La8P2SSeTe4 [#12] was studied in HSE06, where its volume equals 30.3 Å³/atom.
Within GFN1-xTB (tight binding), CoNi2Si5W [#44] (remark: doubtful: it relaxed to a cell whose proportions differ from the given one's by over 8%) is found to have a volume of 15.3 Å³/atom.
Within r2SCAN, gamma''-NbNi3 [#139] ((001)-plane biaxial strain: +0.75%) is found to have a volume of 12.1 Å³/atom. In the lab, unstrained NbNi3 (I4/mmm) shows a volume of 12.14 Å³/atom (diffraction).
Ni2Ti3O8 [C2/m] was studied in r2SCAN, where its volume equals 10.6 Å³/atom.
S2Se4Sn3 [#164] (P-3m1 configuration, 33% heteroatomic pairs) was studied in r²SCAN+D3(BJ), where its volume equals 25.2 Å³/atom.
zincblende beryllium monosulfide ((001)-plane biaxial strain: +1%) was studied in PBEsol+D3(BJ), where its volume equals 14.0 Å³/atom.
Within OFR2, FeGe2Mn [#123] (remark: doubtful) is found to have a volume of 12.2 Å³/atom.
ZrPd8 [I4/mmm] was studied in PBEsol, where its volume equals 15.0 Å³/atom.
Fr2LiNaTe2 [#115] was studied in PET-MAD-S 1.6 (machine-learned potential), where its volume equals 39.1 Å³/atom.
Al5As5B2P2 [#160] ((0001)-plane biaxial strain: +3%) was studied in GFN1-xTB (tight binding), where its volume equals 19.8 Å³/atom.
Si2Sn3 [#160] ([11-20] axis strained uniaxially by +0.8%) was studied in N12, where its volume equals 28.3 Å³/atom.
K3NbSe2Te2 [Fmm2] was studied in PBEsol, where its volume equals 34.6 Å³/atom.
Within r2SCAN, CaF6Sn [#225] is found to have a volume of 18.8 Å³/atom.
Al4CoCu2 [#65] was studied in PBEsol, where its volume equals 13.5 Å³/atom.
Al3IrTi2 [#65] was studied in MACE-MPA-0 (machine-learned potential), where its volume equals 15.3 Å³/atom.
Within MACE-MPA-0 (machine-learned potential), Ti2Si5C7 [R3m] (-0.75% biaxial strain in the (0001) plane) is found to have a volume of 11.2 Å³/atom.